According to PET-MAD-S 1.6 (machine-learned potential), a neutral Ag vacancy (site 2 of 4) in AgAl [I4mm] (24-atom cell, Al-rich) has a defect formation energy of 0.77 eV.

At the r2SCAN+D3(BJ)-ATM level, the (100) surface plane of AsIn6P5 [No. 5] (12.5 Å slab) shows an ionization potential of 5.34 eV.

According to HSE, V(C)× (site 1 of 3) in C5Zr6 [No. 12] (C-rich case, periodic cell with 33 atoms) (remark: doubtful: it includes the strain energy of another functional's geometry) has a defect formation energy of 2.45 eV.

According to optB86b-vdW, S4TeZr [No. 10] has a directionally averaged hole effective mass (harmonic mean) of 0.209 m0.

At the WC level, BRu [No. 109] (remark: doubtful: it includes the strain energy of another functional's geometry) shows an E_form of -0.27 eV per atom.

According to PET-MAD-S 1.6 (machine-learned potential), the (11-20) surface plane of Pb5Se2Te3 [No. 166] (4.5 Å slab) has a surface formation energy of 0.22 J/m².

At the r²SCAN level, AlBaPd2 [No. 59] shows an average DOS within approximately ±0.2 eV of the Fermi level of 0.345 states/eV per atom.

At the r2SCAN+rVV10 level, Pt(Se)× (site 2 of 2) in Pt3SSe4Te [No. 143] (relative to the pure elements, supercell of 27 atoms) shows a defect formation energy of 0.87 eV.

According to r²SCAN, a neutral O vacancy (next to 3 Co and 1 Ni) in NiCo2O4 [Imma] (28-atom cell) has an average DOS within approximately ±0.4 eV of the Fermi level of 0.433 states/eV per atom, an electron spin polarization in an energy window around E_F of 7.73 %, a total magnetic moment per cell of 20.24 Bohr magnetons and a largest single-site spin moment (m_max) of 2.423 Bohr magnetons.

According to MACE-MPA-0 (machine-learned potential), CoFe6 [No. 148] has an arithmetic mean of the Voigt and Reuss shear moduli of 100.3 GPa, a Hill-averaged Young's modulus of 259.9 GPa, an elastic stiffness c11 of 362.3 GPa, an elastic stiffness c12 of 142.6 GPa, an elastic stiffness c13 of 128.6 GPa and an elastic stiffness c33 of 388.4 GPa.

According to r²SCAN, Mg3Rh2Y3Zn [No. 157] has a lattice parameter a of 7.456 angstrom and a c lattice constant of 3.949 angstrom.

According to r²SCAN, Co5NiCu10 [Amm2] has a V/N of 11.3 A^3/atom.

According to GGA-PBEsol, CoCrTi2 [No. 225] has a V/N of 12.9 A^3/atom.

According to HSE06+D3(BJ), Hf2NbS8Zr [No. 6] (remark: doubtful: it includes the strain energy of another functional's geometry) has an E_form of -1.66 eV per atom.

At the GGA-PBEsol level, a (110) film of Sr2PdCuAs4 (about 8 Å thick (on the ordered crystal's own axes), with Co for the outermost Pd) shows a work function Φ of 3.75 eV.

According to GGA-PBEsol, CrCs2I6In [No. 225] (remark: not the ground state) has a Poisson's ratio (Voigt–Reuss–Hill average) of 0.294, a longitudinal sound velocity v_l (polycrystalline) of 2.448 km/s, a polycrystalline shear wave velocity of 1.322 km/s and an elastic-constant Debye temperature T_D of 127.8 K.

At the r2SCANh level, Se(Te) in HgMg3Te4 [No. 215] (1 out of 16) shows a calculated widest gap in the density of states around E_F of 2.050 eV and a calculated energy separation between the highest filled and lowest empty states of 2.050 eV.

At the r²SCAN level, Ca2TaNb3Ru6 [I4mm] shows an average DOS within approximately ±0.4 eV of the Fermi level of 0.582 states/eV per atom, an arithmetic mean of the Voigt and Reuss shear moduli of 77.32 GPa, a Hill-averaged Young's modulus of 196.1 GPa, an excess enthalpy over a mechanical mixture of P4/mmm CaNb2Ru3 and P4/mmm CaTa2Ru3 of 0.585 meV/atom, a Poisson's ratio (Voigt–Reuss–Hill average) of 0.268 and a longitudinal sound velocity v_l (polycrystalline) of 5.145 km/s.

According to GAM, Y(Pt)× (4-fold site) in FeGe4Pt3Y2 [No. 115] (supercell of 30 atoms) has an average DOS within approximately ±0.4 eV of the Fermi level of 0.604 states/eV per atom, an electron spin polarization in an energy window around E_F of -28.88 % and a largest single-site spin moment (m_max) of 2.586 Bohr magnetons.

According to r²SCAN, the (010) surface plane of AlC4TiV2 [No. 12] (4.4 Å slab) (remark: doubtful: the cells may differ in a second way, such as a distortion that only some of them made, so their differences needn't come from the stated change) has a vertical distance between the film's topmost and bottommost nuclei of 3.433 angstrom.

According to GGA-PBEsol, Al(Mn)× in Al8LaMn4 [No. 139] (supercell of 26 atoms) (remark: not the ground state) has an average outward relaxation of the first-neighbor shell around the defect of 0.071 angstrom and a maximum host-atom displacement Δr_max of 0.118 angstrom.

At the vdW-DF2 level, Pt(Ga) in Ga4Mn [No. 229] (1 out of 32) shows an average DOS within approximately ±0.4 eV of the Fermi level of 0.367 states/eV per atom, a total magnetic moment per cell of 0.000 Bohr magnetons and a largest single-site spin moment (m_max) of 0.692 Bohr magnetons.

According to MACE-MPA-0+D3(BJ) (machine-learned potential), AlAs10GaIn8 [No. 8] has a bulk elastic modulus of 60 GPa.

According to HSE, Pb(Y) (6-fold site) in X2-O5SiY2 [No. 15] (1 out of 8) has a calculated widest gap in the density of states around E_F of 3.766 eV, a calculated energy separation between the highest filled and lowest empty states of 1.024 eV, a total magnetic moment per cell of 1 Bohr magnetons and a largest single-site spin moment (m_max) of 0.310 Bohr magnetons. In experiments on undoped O5SiY2 (C2/c), the optical gap is 6.69 eV (8 K).

According to LDA, Ag2CrF8Ga [No. 65] (remark: doubtful: it includes the strain energy of another functional's geometry) has an E_form of -2.11 eV per atom.

At the r²SCAN level, Co substituting for Cr in Mo3Cr [Pm-3n] (1 in 8) shows an average DOS within approximately ±0.4 eV of the Fermi level of 0.738 states/eV per atom.

According to r²SCAN, In(Ga) (site 1 of 3) in Au3Ga4La2Zn [No. 115] (1 out of 16) has a lattice parameter a of 4.398 angstrom, a c lattice constant of 10.72 angstrom, an average of the 4 shortest interatomic distances from the doping site of 2.721 angstrom and a change in average atomic volume of 0.946 %.

At the r²SCAN level, Ge(C) in CCo3CuLa [No. 191] (1 out of 6) shows a lattice parameter a of 5.180 angstrom, a c lattice constant of 6.736 angstrom, an average of the 6 shortest interatomic distances from the doping site of 2.214 angstrom and a change in average atomic volume of 4.124 %.

At the r²SCAN level, BaCaCdAsBi [Cmc21] shows a calculated band gap E_g of 0.63 eV.

At the r²SCAN level, Cu(Pd) (8-fold site) in Pd4Ti3 [No. 148] (1 out of 16) shows a lattice parameter a of 11.86 angstrom, a c lattice constant of 5.326 angstrom, an average of the 8 shortest interatomic distances from the doping site of 2.637 angstrom and a change in average atomic volume of -0.601 %.

At the r2SCAN+D3(BJ)-ATM level, Au(Cu) in AsCuO4 [No. 82] (1 out of 4) shows a ΔE_sub of 0.86 eV.

According to GGA-PBEsol, Cd(Pd) (12-fold site) in PPd3Sr [No. 12] (1 out of 18) has a ΔE_sub of 0.82 eV.